[DFT (PBE)] Fe3TlTe3 (P63/m): a-axis length = 9.464 Å, c = 4.249 Å, calculated density = 7.606 g/cm^3, average nearest-neighbor distance ⟨dNN⟩ = 2.713 Å, shortest center-to-vertex distance in the Fe coordination polyhedron = 2.491 Å, maximum distance from Fe to its first-shell neighbors = 2.688 Å; vs measured: a = 9.35, c = 4.223 Å (diffraction)
[DFT-LDA] CaSnO3 (Amm2): total energy with respect to the Pm-3m structure = -31.90 meV/atom
[DFT (PBE)] CrMoN2 (P-3m1), -1.2% biaxial strain in the (0001) plane (remark: doubtful): strain component in the direction normal to (0001) = 0.633 %
[DFT (PBEsol)] bcc Fe (Im-3m): net magnetization = 2.13 μB per atom; vs measured: saturation moment per atom = 2.22 μB (ground state)
[DFT (PBE)] Ti2IrNi (Fm-3m): DOS near EF (about ±0.2 eV) = 0.985 states/eV per atom, Fermi-surface average of vF = 3.162 10⁵ m/s
[r2SCAN meta-GGA] ordered Ta0.8Nb0.2C (P-6m2): theoretical band gap = 0.00 eV
[SevenNet-0 (machine-learned potential)] InLi3O2 (R-3m) (remark: doubtful: it relaxed to a cell whose proportions differ from the given one's by over 8%): ΔHf = -1.25 eV atom⁻¹
[DFT (PBEsol)] Ga4TeSeS2 (Cm): configurational energy (Fmm2 ordering taken as zero) = -5.695 meV/atom
[DFT (PBE)] YScAlN3 (Imm2): ΔHf = -1.47 eV atom⁻¹
[GFN1-xTB (tight binding)] Ga7AlP2As6 (R3): Voigt–Reuss–Hill shear modulus = 35.16 GPa, Young's modulus (Voigt–Reuss–Hill average) = 87.77 GPa, second-order elastic constant C11 = 107.5 GPa, second-order elastic constant C12 = 39.36 GPa, second-order elastic constant C13 = 32.69 GPa, second-order elastic constant C33 = 99.37 GPa
[DFT (PBE)] Ta7Co6B8 (P6/m): volume = 10.7 A^3/atom
[DFT-LDA] h-BN (P63/mmc): theoretical direct band gap = 3.408 eV; vs measured: BN (hexagonal (layered), P63/mmc): smallest direct gap = 6.42 eV (film, 300 K, photocurrent excitation spectroscopy)
[r2SCAN meta-GGA] ZrSnSe4, two-dimensional structure: electron work function = 6.05 eV
[DFT (PBEsol)] Mg3ZnS4 (Pm-3m): lowest optical-branch frequency at the BZ center (negative for an imaginary mode) = 43.56 1/cm
[optB88-vdW] ordered HfBr1.5Cl1.5 (Cm), +2% biaxial strain in the (001) plane: DOS near EF (about ±0.2 eV) = 0.704 states/eV per atom
[PBE0@PBE] ordered Mg0.5Zn0.5O (R3m), +1% biaxial strain in the (10-10) plane: theoretical band gap = 4.01 eV; vs measured: Mg0.5Zn0.5O (alloy): band gap = 4.5 eV (film)